Simulation summary

Experimentally, ZrSSe (alloy, P-3m1) has a band gap of 1.32 eV (optical absorption).
Q: What does RS-DDH give for ZrSSe [Pm]?
A: The computed widest gap near the Fermi level is 0.970 eV and the computed gap between filled and empty levels is 0.970 eV.

Q: What does optB88-vdW give for the (100) face of intermetallic LaIrZn [Pnma] (10.6 Å thick)?
A: The density of states within about 0.2 eV of the Fermi level is 0.580 states/eV per atom.

Task: estimate the sX-LDA result for carlfriesite (CaTe₃O₈).
Answer: computed widest gap near the Fermi level 3.565 eV and computed gap between filled and empty levels 3.565 eV

Q: What does DFT-PBEsol give for a neutral Pd vacancy (site 3 of 4) in ScCr2Pd9 [P4/mmm] (48-atom cell) (remark: not the ground state; doubtful)?
A: The net spin moment of the cell is 20.94 μB.